Task: estimate the LDA result for TiSnS4(110) surface (space group Imma, #74) (5.0-Å-thick slab).
Answer: theoretical smallest direct gap 0.657 eV

Task: estimate the PBEsol result for Mg4ZnO5 (space group C2/m, #12).
Answer: theoretical smallest direct gap 3.864 eV

Experimentally, InS (β, orthorhombic) has a smallest direct gap of 2.58 eV.
Task: estimate the HSEsol result for InS (space group P-6m2).
Answer: theoretical smallest direct gap 1.505 eV

When InSe (P63/mmc) is measured, the band gap is 1.34 eV (as the energy of the lowest free exciton, at 17 K, by optical absorption, on a single crystal).
Task: estimate the HSE06+D3(BJ)-ATM result for a two-dimensional structure of β-InSe (2-layer-thick film).
Answer: theoretical smallest direct gap 1.905 eV

In experiments on InP (P63mc), the band gap is 1.42 eV (nanostructure, 300 K, photoluminescence).
Q: What does HSE06 give for wurtzite InP(10-10) surface (space group P63mc, #186) (3.6-Å-thick slab)?
A: The theoretical smallest direct gap is 2.518 eV.

Task: estimate the PBE+D3(BJ) result for a sheet of Ga2SeS (space group P3m1) (2 layers).
Answer: theoretical smallest direct gap 1.753 eV

Task: estimate the HSEsol result for AlNbO4 (space group Pnc2, #30).
Answer: theoretical smallest direct gap 4.863 eV

Q: What does r2SCAN give for alpha-LiFeO2-type LiInO2(100) surface (4.3-Å-thick slab)?
A: The theoretical smallest direct gap is 2.552 eV.